Computed values

antiperovskite Ni3MgC / HSE / mean atomic volume: 11 Å³ per atom
AlB2-type tantalum diboride / PBE+D3 / mean atomic volume: 9 Å³ per atom; vs observed: volume = 8.81 Å³/atom (diffraction)